{"compound": "Ga2AlAs3", "space_group": "P3m1", "method": "GW (G0W0@PBE)", "calculated minimum direct energy gap [eV]": 1.442}
{"compound": "GaAlO3", "space_group": "R-3c", "method": "HSE06@PBE", "calculated minimum direct energy gap [eV]": 4.769, "experiment": "GaAlO3 (alloy, R-3c): band gap = 6.45 eV (film, XPS energy-loss onset)"}
{"compound": "NaAlAsI", "space_group": "Fmmm, No. 69", "system": "-0.5% (010) biaxial strain", "method": "revPBE+D3", "calculated minimum direct energy gap [eV]": 1.505}
{"compound": "WTeSe", "system": "atomically thin sheet, under an in-plane biaxial strain of +1.5%", "method": "HSE03", "calculated minimum direct energy gap [eV]": 1.599}
{"compound": "ScIn3N4", "space_group": "Pm-3m, No. 221", "system": "uniaxial [111] strain of -2.4%", "method": "PW91", "remark": "doubtful: the gap is so narrow that the bands may be crossed or inverted", "calculated minimum direct energy gap [eV]": 0.431}
{"compound": "Ba2LaTaO6", "space_group": "R-3, No. 148", "system": "ε = -2.25% along [0001], all other strain components zero", "method": "HSE06@PBE", "calculated minimum direct energy gap [eV]": 5.516}
{"compound": "BaPbHf2O6", "space_group": "P4/mmm", "system": "+1.6% biaxial strain in the (001) plane", "method": "PBEsol", "calculated minimum direct energy gap [eV]": 3.534}
{"compound": "MgZnO2", "space_group": "C2/m, No. 12", "system": "ε = +3% along [010], all other strain components zero", "method": "PBE0", "calculated minimum direct energy gap [eV]": 4.355, "experiment": "MgZnO2 (alloy, P63mc): band gap = 4.5 eV (film)"}
{"compound": "Al3BN4", "space_group": "P-43m, No. 215", "system": "+1.2% (001) biaxial strain", "method": "HSE06@PBE", "calculated minimum direct energy gap [eV]": 4.509}
{"compound": "ZrSiO4", "space_group": "Cmmm", "method": "PBE0", "calculated minimum direct energy gap [eV]": 3.788}
{"compound": "ZrO2 (zirconium(IV) oxide)", "space_group": "Pca21, No. 29", "system": "ε = +2.25% along [001], all other strain components zero", "method": "PBEsol", "calculated minimum direct energy gap [eV]": 3.758, "experiment": "unstrained ZrO2 (monoclinic, P21/c): smallest direct gap = 5.3 eV (electron energy loss spectroscopy)"}
{"compound": "Hf2ZrS6", "space_group": "C2/m, No. 12", "method": "LDA", "calculated minimum direct energy gap [eV]": 0.847}
{"compound": "HfZrO4 (hafnium zirconate)", "space_group": "I-4m2, No. 119", "method": "GW (G0W0@PBE)", "calculated minimum direct energy gap [eV]": 6.147}
{"compound": "HfSn3S3Se5", "space_group": "P3m1, No. 156", "method": "rev-vdW-DF2", "calculated minimum direct energy gap [eV]": 0.851}
{"compound": "alpha-LiGaO2", "space_group": "R-3m", "system": "-1.5% uniaxial strain along [0001]", "method": "GW (G0W0@PBE)", "calculated minimum direct energy gap [eV]": 6.291, "experiment": "unstrained LiGaO2 (orthorhombic, Pna21): band gap = 5.6 eV"}
{"compound": "Ga2AlP2As", "space_group": "P3m1, No. 156", "method": "HSE06@PBE", "calculated minimum direct energy gap [eV]": 2.312}